DFT results

monoclinic C8H4N2Se2 (#14), using the C8H4N2S2 cell parameters by rVV10 => computed band gap E_g 2.49 eV
tetragonal Co2Ga2Ir2RuZn (#99) by HSE06 => density of states within about 0.2 eV of the Fermi energy 0.370 states/eV per atom, spin polarisation of the electronic states near the Fermi level -10.25 %, maximum atom-resolved spin moment 1.800 Bohr magnetons
Au4In (I4/m) by HISS+SOC => computed band gap E_g 0.00 eV
VIr3 (I4/mmm) by HSE06 => computed band gap E_g 0.00 eV
MgZnO2 (I-42d), +1.5% biaxial strain in the (001) plane, other dimensions held by LDA => effective mass of electrons 0.27 m0
GaInPAs (Ima2) by MACE-MPA-0 (machine-learned potential) => E_f -0.29 eV atom⁻¹
tetragonal MgPb2SeTe2 (#139) by OFR2 => hole conductivity effective mass (directional harmonic mean) 0.162 m0
trigonal BeGeNa2Sb2 (#156) by HSE06 => E_f -0.22 eV atom⁻¹
beta-BMo (#63) by HSE06 => computed band gap E_g 0.00 eV; vs experiment: band gap 0 eV (β, metallic, no gap)
In7P6Sb (Cm) by evGW0@r2SCAN => computed band gap E_g 0.83 eV
triclinic Ga2MnS2Se2 (#1) by PBEsol+SOC => net magnetization 0.71 μ_B/atom
monoclinic AsNOTh2 (#8) by MACE-MPA-0+D3(BJ) (machine-learned potential) => G_Hill 65.82 GPa, isotropic Young's modulus in the Voigt–Reuss–Hill (VRH) scheme 167.6 GPa, highest zone-center phonon frequency of the computed cell 485.1 cm-1, energy relative to the P3m1 ordering 0.490 meV per atom, Voigt-Reuss-Hill Poisson ratio ν_VRH 0.273, speed of sound (longitudinal, polycrystalline) 4.660 km s⁻¹
orthorhombic As2Mo (#36) by PBEsol+DMFT => largest persistent d-electron local moment in the paramagnet 0.030 Bohr magnetons, largest instantaneous d-shell moment m_inst 1.732 Bohr magnetons, quasiparticle mass renormalisation 1.111
rhombohedral Al2MnO6Ti (#146), biaxially strained by +0.5% in the (0001) plane by SevenNet-l3i5 (machine-learned potential) (remark: not the ground state) => energy relative to the unstrained structure 0.650 meV per atom, avg. in-plane stress (+ = tension) 2.104 GPa
orthorhombic IrPdSr (#74), using the SrIrNi cell parameters by LDA => density of states within about 0.2 eV of the Fermi energy 0.582 states/eV per atom
MgPb3Sn2Se6 (P3m1) by r2SCAN => computed band gap E_g 0.20 eV
Pt7Cu (Fm-3m), at 5 GPa by rMS-RPBEl => volume 14.3 Å3/atom; vs experiment: Pt7Cu (Fm-3m) at ambient pressure: volume 14.77 Å³/atom (diffraction)
LiAgSiSSe2 (P21) by r2SCAN => E_f -0.72 eV atom⁻¹
monoclinic Al2BrI (#12) by r2SCAN+D3(BJ) => volume 35.9 Å3/atom
Sn6SiGe3 (Imm2) by r2SCAN => computed band gap E_g 0.00 eV
Ca2AuO2I (R-3m), +1.5% biaxial strain in the (10-10) plane by HSE06 => threshold energy for strong absorption (10 per micrometer) 4.012 eV, spectral reflectance at 589 nm 13.40 %, real part of the complex refractive index at 589 nm 2.155, k (589 nm) 0.000, real part of the complex refractive index at 193 nm 2.304, k (193 nm) 1.063
BaCa5O6 (C2/m), +3% biaxial strain in the (001) plane by HSE06 => volume 15.7 Å3/atom
tetragonal CuGa4Ni5 (#123), biaxially strained by -2.4% in the (001) plane by SOGGA (remark: doubtful) => energy relative to the unstrained structure 3.627 meV per atom
tetragonal AlLuTe4Zn (#82) by PBEsol => hole conductivity effective mass (directional harmonic mean) 1.501 m0, G_Hill 7.48 GPa, isotropic Young's modulus in the Voigt–Reuss–Hill (VRH) scheme 20.44 GPa, elastic constant C11 37.46 GPa, elastic constant C12 16.51 GPa
rhombohedral CdS4Te2Zn5 (#146) by HSE06 => computed band gap E_g 2.15 eV
Sn4P5 (C2/m) by PBEsol => volume 21.5 Å3/atom
Bi4Se3 (R-3m) by rev-vdW-DF2 => volume 30.8 Å3/atom
monoclinic Ir10NbTa (#12) by PBEsol => lowest zone-center optical phonon frequency (negative if imaginary) 102.0 cm-1
Ge8SiC7 (P3m1), at 1 GPa by LDA => density of states within about 0.4 eV of the Fermi energy 0.235 states/eV per atom
tetragonal InPd7 (#139), at a pressure of 5 GPa by vdW-DF-C09 => density of states within about 0.2 eV of the Fermi energy 1.230 states/eV per atom
AgCuCdSiTe4 (I-4), +0.8% biaxial strain in the (001) plane by HSE06 => computed smallest valence-to-conduction band gap at the same k-point 1.120 eV, energy relative to the unstrained structure 0.684 meV per atom, avg. in-plane stress (+ = tension) 0.423 GPa
rhombohedral BiRbSTe (#160) by HSE06 => computed band gap E_g 1.96 eV